Computed values

We ran SevenNet-l3i5+D3(BJ) (machine-learned potential) on HgZnSe2 (P63mc) and found that its lowest optical phonon at the zone centre (negative if imaginary) is 21.20 cm⁻¹.
We ran DFT-PBEsol on orthorhombic GeSi$_3$O$_8$ (Immm, orthorhombic) (ε_[010] = -4.5%, uniaxial) and found that its longest distance from Si to its first shell of neighbours is 1.849 Å and its mean transverse strain is 0.618 %.
We ran rev-vdW-DF2 on orthorhombic Ge$_2$SSe (Pmn2$_1$, orthorhombic) (+2.4% (010) biaxial strain) and found that its lattice constant a is 3.878 Å, its lattice constant b is 10.69 Å, its lattice constant c is 4.459 Å, its density is 4.603 g/cm³, its mean distance to the nearest neighbour is 2.514 Å and its shortest distance from Se to its first shell of neighbours is 2.589 Å.
We ran DFT-HSE06 on rhombohedral InCrO$_3$ (R3c, rhombohedral) (+2% (11-20) biaxial strain) and found that its largest spin moment on one atom is 2.903 μB. When unstrained InCrO3 (Pnma) is measured, the ordered moment is 2.5 μB (for Cr, 1.5 K, neutron powder diffraction).
We ran DFT-PBE on tetragonal In$_5$Ga$_3$N$_8$ (P-4, tetragonal) (+0.5% (001) biaxial strain) and found that its energy relative to the unstrained cell is 0.332 meV/atom and its mean in-plane stress, positive in tension is 0.812 GPa.
We ran r2SCAN+rVV10 on GaBSb2 (P-6m2) and found that its density is 4.818 g/cm³, its mean distance to the nearest neighbour is 2.368 Å, its lattice constant a is 4.101 Å, its lattice constant c is 7.667 Å and its mean distance from the Sb site to its 3 nearest neighbours is 2.368 Å.
When CuAu-I ordered InGaAs$_2$ is calculated with PBE+D3(BJ), the volume is 25.7 Å³/atom.
When trigonal Mo$_4$SSe$_7$ (P3m1, trigonal) is calculated with SevenNet-l3i5+D3(BJ) (machine-learned potential), the volume is 19.7 Å³/atom.
When tetragonal CuCo$_2$Ni (I4/mmm, tetragonal) is calculated with SevenNet-l3i5 (machine-learned potential), the energy of formation is 0.05 eV/atom.
When hexagonal CdZn (P-6m2, hexagonal) is calculated with PW91, the density of states within about 0.2 eV of the Fermi level is 0.269 states/eV per atom and the mean Fermi velocity is 12.29 10⁵ m/s.
When alpha-BaSnP$_2$O$_8$ (ε_[001] = +2.4%, uniaxial) is calculated with DFT-PBEsol, the calculated smallest direct gap is 3.943 eV. When unstrained BaSnP2O8 (C2/m) is measured, the optical gap is 3.65 eV (UV absorption edge, UV-Vis absorption).
When triclinic Ga$_7$As$_3$PSb$_3$ (P1, triclinic) is calculated with DFT-PBEsol (remark: doubtful: it includes the strain energy of another functional's geometry), the energy of formation is -0.21 eV/atom.